Calculated properties

copper gold telluride (CuAuTe) [F4̄3m] / r²SCAN+rVV10 / mean atomic volume 20.0 Å3/atom
Na₂PdGa intermetallic [P6₃/mmc] / DFT (r2SCAN) / mean atomic volume 21.8 Å3/atom
Ba₃(AsO₄)₂ [R3̄m] / DFT (r2SCAN) / mean atomic volume 15.8 Å3/atom; vs expt.: volume = 15.63 Å³/atom (diffraction)
InNbO₂Cl₂ [Amm2] / vdW-DF-cx / mean atomic volume 21.2 Å3/atom
Li2ZnGe [P63/mmc] / r²SCAN+rVV10 / mean atomic volume 16.0 Å3/atom; vs expt.: Li2ZnGe (F-43m): volume = 14.28 Å³/atom (diffraction)
Ba2AgPS [P63/mmc] / BEEF-vdW / mean atomic volume 29.6 Å3/atom
platinum gallium telluride (PtGa₂Te₄) [I4/m] / r²SCAN+rVV10 / mean atomic volume 29.0 Å3/atom
cesium niobium selenide (CsNb₉Se₁₈) [C2/m] / DFT (r2SCAN) / mean atomic volume 33.5 Å3/atom